Simulation summary

1. SrMg2Nb2O8 in No. 160: SevenNet-l3i5 (machine-learned potential) (remark: without LO-TO splitting) highest zone-center phonon frequency 1017 cm⁻¹
2. Y4SnTe4 in C2/m: AM05 density of states within about 0.2 eV of the Fermi level 0.125 states/eV per atom
3. C14H14N4O4 in No. 2, biaxial ε∥ = +4.5%, (100) plane: PET-OMAD-S+D3(BJ) (machine-learned potential) volume 9.2 Å³ per atom [measured: unstrained C14H14N4O4 (P-1): volume 9.93 Å³/atom (298 K, diffraction)]
4. TaNbPt in No. 69, in the unit cell of TaNbNi: HSEsol density of states within about 0.2 eV of the Fermi level 0.600 states/eV per atom
5. Rb3KCa2Pb2 in Pm, +1.5% biaxial strain in the (100) plane: r²SCAN longest distance from Rb to its first shell of neighbours 4.801 Å, strain normal to the (100) plane -1.372 %
6. Y6NbS12 in R-3: GGA-PBEsol density of states within about 0.4 eV of the Fermi level 0.458 states/eV per atom
7. Ta4ZnSnC2 in No. 187: mBEEF density of states within about 0.2 eV of the Fermi level 0.505 states/eV per atom
8. Hf5ZrS3 in No. 146: HISS density of states within about 0.2 eV of the Fermi level 0.203 states/eV per atom